DFT results

La3NbO7 (Cmcm) by DFT-PBE => volume per atom 15 Å³ per atom; vs lab value: volume 15.01 Å³/atom (diffraction)
GaAl2Sb3 (P3m1) by DFT-r2SCAN => Debye temperature derived from elastic moduli 285.9 K
ordered Sc0.75In0.25N (P21/m) by DFT-PBE => crystallographic density D_x 5.328 g/cm3, mean nearest-neighbor separation 2.250 Å, unit cell dimension a 5.576 Å, b-axis lattice constant 3.239 Å, c-axis length 10.70 Å, cell angle beta (conventional cell) 99.64 deg
AlIn6P7 (I-4m2) by MACE-MPA-0 (machine-learned potential) => volume per atom 26 Å³ per atom